First-principles data

Q: What does HSE06 give for CsK₂BiF₆ (R3, #146) (pressure: 1.5 GPa)?
A: The average volume per atom is 21.1 A^3/atom.

Task: estimate the LDA result for alpha-LiIO₃.
Answer: average volume per atom 12.1 A^3/atom
In the lab, it shows a volume of 13.44 Å³/atom (diffraction).